Simulation summary

Experiment gives unstrained W2Zr (Fd-3m) a band gap of 0 eV (a metal, no gap). When W₂Zr (Fd-3m, No. 227) (+1.2% uniaxial strain along [111]) is calculated with PBEsol, the theoretical VBM–CBM gap is 0.00 eV. We ran GW (G₀W₀@PBE) on GaN₂Y (R-3m, No. 166) (on the lattice of ScGaN2) and found that its theoretical VBM–CBM gap is 1.91 eV. Measurements on NiS (hexagonal NiAs-type, low-temperature phase, P63/mmc) at ambient pressure find a band gap of 0.15 eV (single crystal, optical reflectivity). When NiS (P4/nmm, No. 129) (at 2 GPa) is calculated with LDA, the theoretical VBM–CBM gap is 0.00 eV. When AlGaN₂ (P3m1, No. 156) is calculated with GW (G₀W₀@PBE), the theoretical VBM–CBM gap is 4.31 eV. When a two-dimensional crystal of As₂SeTe₂ (on the lattice of Sb2SeTe2) is calculated with HSEsol, the theoretical VBM–CBM gap is 0.49 eV. When unstrained SeZn (wurtzite, P63mc) is measured, the band gap is 2.8 eV (0 K, direct). When hexagonal SeZn (-2.4% biaxial strain in the (10-10) plane) is calculated with HSE06@PBE, the theoretical VBM–CBM gap is 2.23 eV. When LiCa2ReO6 (Fm-3m) is calculated with HSE06@PBE, the theoretical VBM–CBM gap is 3.28 eV. When Ga₃O₆Y (R3, No. 146) (-2% biaxial strain in the (0001) plane) is calculated with HSE06@PBE, the theoretical VBM–CBM gap is 4.44 eV. We ran r2SCAN on cubic O₃SrZr (Pm-3m, No. 221) and found that its theoretical VBM–CBM gap is 3.93 eV. We ran PBE on HfIrSi₄Ti₂ (Pm, No. 6) (+2.4% biaxial strain in the (001) plane, other dimensions held) and found that its theoretical VBM–CBM gap is 0.00 eV. Measurements on GeO2 (P42/mnm) find a band gap of 4.68 eV (rutile). When tetragonal GeO₂ is calculated with PBE, the theoretical VBM–CBM gap is 1.56 eV. When NV₂ (P-3m1, No. 164) is calculated with WC, the theoretical VBM–CBM gap is 0.00 eV.